Mg3ZnF8 [Immm] by DFT (PBEsol) -> bulk modulus B 104 GPa
rhombohedral tetraaluminium tricarbide, at p = 4 GPa by DFT (PBEsol) (remark: without LO-TO splitting) -> ω_max(Γ) 881 1/cm; vs observed: Al4C3 (R-3m) at ambient pressure: highest zone-centre phonon = 864.4 cm⁻¹ (powder, Raman)
SrSn2Sb2 [P-3m1], using the SrZn2Sb2 cell parameters by DFT (PBEsol) -> calculated energy band gap 0.00 eV
rock-salt PbSe [Fm-3m] by DFT (PBEsol) (remark: doubtful) -> α_V/3 (300 K) 19.52 ×10⁻⁶ K⁻¹; vs observed: linear thermal expansion coefficient = 19.4 10⁻⁶/K (298 K)
rock-salt calcium monosulfide [Fm-3m], at p = 4 GPa by DFT-LDA -> volume per atom 20.5 A^3/atom; vs observed: CaS (Fm-3m) at ambient pressure: volume = 23.03 Å³/atom (diffraction)
GaAlN2 [P4/mmm], at p = 5 GPa by DFT (PBEsol) (remark: without LO-TO splitting) -> ω_max(Γ) 661 1/cm
nickel monoselenide [P6_3/mmc], using the NiS cell parameters by PET-OMat-S (machine-learned potential) -> Hill-averaged shear modulus G_H 23.59 GPa, Young's modulus (Voigt–Reuss–Hill average) 68.41 GPa, C11 252.1 GPa, C12 227.1 GPa, C13 215.3 GPa, C33 235.0 GPa
Heusler NbRu2Al by PET-OMAD-S (machine-learned potential) -> volume per atom 14.3 A^3/atom; vs observed: volume = 14.43 Å³/atom (diffraction)
Ir2RhPt [I4/mmm] by DFT (PBEsol) -> volume per atom 14.1 A^3/atom
antifluorite Rb2Se [Fm-3m] by HSE06 hybrid DFT -> calculated energy band gap 2.77 eV
InScAl2N4 [R-3m] by DFT (PBE) -> volume per atom 10.4 A^3/atom
defect chalcopyrite HgAl2Se4 by HSE06@PBE -> calculated E_g (direct) 2.399 eV